Li₃Ag (space group Cmmm); GGA-PBEsol; mean atomic volume 16 Å^3/atom
Ba2ZrSnO6 (space group Fm-3m); HSE; calculated Eg 5.8 eV [expt.: BaZr0.5Sn0.5O3 (alloy, Pm-3m): band gap = 4.2 eV (UV-vis diffuse reflectance at room temperature)]
K2AuBr2Cl2 (space group Cmmm), -1% biaxial strain in the (001) plane; r²SCAN; lowest zone-centre optic mode frequency (negative when imaginary) 48.51 1/cm
WC-type ZrSe; HISS (remark: without LO-TO splitting); highest optical phonon frequency at Γ 250 1/cm
Ag₅Al (space group P4/mmm), uniaxial strain ε = +0.75% along [100]; EAM (force field); total energy per atom referenced to zero strain 0.242 meV per atom; longitudinal stress in uniaxial tension (+) or compression (−) 0.592 GPa
CuIn2SbSe2 (space group I-4m2); r²SCAN (remark: without LO-TO splitting); highest optical phonon frequency at Γ 202 1/cm
AgSbF₆ (space group R3̄); GGA-PBEsol; c33 13.93 GPa; c44 8.82 GPa; Hill-averaged Poisson ratio 0.140; longitudinal sound speed in the polycrystalline material 1.590 km/s; transverse elastic wave velocity in the polycrystal 1.028 km/s; θD from elastic constants 128.9 K
Pt₇Ni (space group Fm3̄m); PET-OMat-S (machine-learned potential); E_f 0.0 eV/atom
Li₂TlPBr₆ (space group R3̄); rSCAN (remark: doubtful: it includes the strain energy of another functional's geometry); E_f -1.1 eV/atom
Hf₂RhAu₃ (space group P4mm), +1% axial strain along [110] at fixed cross-section; GGA-PBEsol; lowest zone-centre optic mode frequency (negative when imaginary) 67.19 1/cm
Ca₂AlGeP (space group P2₁/m); LAK (remark: doubtful: it includes the strain energy of another functional's geometry); E_f -0.8 eV/atom
Ca₂BiIO₆ (space group R3); GGA-PBEsol; θD from elastic constants 317.6 K